HSE06 hybrid DFT gives NaCaY2Mn2Zr2O12 in Cc a computed bandgap of 1.49 eV. r2SCANh predicts that BaVO3 in I4/mmm has a maximum atomic magnetic moment μ_max of 0.81 μ_B, a saturation magnetic polarisation J_s of 0.19 T and a min(E_non-FM) − E_FM of 22 meV per magnetic atom. r2SCAN+rVV10 predicts that LiHg2InS4 in I-42m has a heat of formation of -0.66 eV per atom. r2SCAN+rVV10 predicts that Hf3MoAs6 in Pmc21 has a V/N of 18.4 Å³/atom. r2SCAN+rVV10 predicts that ordered AlAs0.8P0.2 in I-4m2 has a crystal density of 3.48 g/cc, a ΔE vs. competing phases of 3 meV atom⁻¹ and a cohesive energy E_c of 4.08 eV per atom. r2SCAN meta-GGA gives SrMgPF in Pnma a net spin moment of 0.00 μB/atom. r2SCAN meta-GGA gives Ba2TcO3 in Immm a crystal density of 6.51 g/cc, a ΔE vs. competing phases of 116 meV atom⁻¹, a cohesive energy E_c of 5.45 eV per atom and a N(E_F) of 0.06 per eV per atom. r2SCAN meta-GGA gives RbSbO3 in P-31c a V/N of 16.6 Å³/atom. In experiments on CuInTe2 (I-42d), the volume is 29.33 Å³/atom (diffraction). r2SCAN+rVV10 predicts that CuInTe2 in Pna21 has a V/N of 29.8 Å³/atom. r2SCAN+D4 predicts that Hf2SBr2 in P63/mmc has a crystal density of 8.49 g/cc, a ΔE vs. competing phases of 19 meV atom⁻¹ and a N(E_F) of 0.04 per eV per atom. Measurements on InSe (phase not stated) find a bulk modulus of 24 GPa. r2SCAN+rVV10 predicts that ε-InSe has a B_0 of 28 GPa. r2SCAN meta-GGA gives ThMn2Ge2 in I4/mmm a net spin moment of 0.00 μB/atom.